Computed values

* ZrCr4Nb3N8 (R3m), at 10 GPa: DFT-LDA density of electronic states g(E) within roughly 0.4 eV on either side of the Fermi level 0.460 states/eV per atom, spin polarisation of the electronic states near the Fermi level -3.02 %, maximum site-projected spin moment 1.605 μB
* YSc2N3 (I4/mmm, no. 139): PW91 average volume per atom 12.7 A^3/atom
* Ga3AlIn2N6 (P31m), +3% uniaxial strain along [1-100], other dimensions held: GFN1-xTB (tight binding) strain energy 5.773 meV per atom, uniaxial stress (tension positive) 4.244 GPa
* Zn2NBr, two-dimensional (2D) nanosheet, lattice fixed to that of Zn2NCl: GGA-PBE (remark: doubtful) EA 3.48 eV
* La3Pt3As4 (I-43d, no. 220): MS2 (remark: doubtful: it includes the strain energy of another functional's geometry) ΔEf -1.06 eV atom⁻¹
* W4Mo3 (C2/m, no. 12), +1.5% [001] uniaxial strain: GGA-PBEsol maximum distance from W to its first-shell neighbors 2.757 Å, mean lateral strain ε_lat -0.453 %
* AuInMn3O8 (Cm, no. 8): vdW-DF-cx average volume per atom 11.2 A^3/atom
* ZrWTe8 (P422, no. 89), +3.6% isotropic strain within the (001) plane: SCAN (remark: doubtful) density of electronic states g(E) within roughly 0.2 eV on either side of the Fermi level 0.334 states/eV per atom
* FeB-type TiSi (Pnma, no. 62), -1% [010] uniaxial strain: r²SCAN density of electronic states g(E) within roughly 0.2 eV on either side of the Fermi level 0.287 states/eV per atom, strain energy 1.115 meV per atom, uniaxial stress (tension positive) -2.282 GPa
* 4H-ZnSe: GGA-PBEsol frequency of the lowest Γ-point optical mode (negative values denote imaginary frequencies) 43.70 1/cm
* β-HgS: PET-MAD-S 1.6 (machine-learned potential) average volume per atom 26.1 A^3/atom; vs experiment: volume 25.05 Å³/atom (diffraction)
* In3Ga2AlN6 (P3m1, no. 156): PBE+D3(BJ) (remark: doubtful: the gap is so narrow that the bands may be inverted) harmonic mean of the directional hole effective masses 0.254 m₀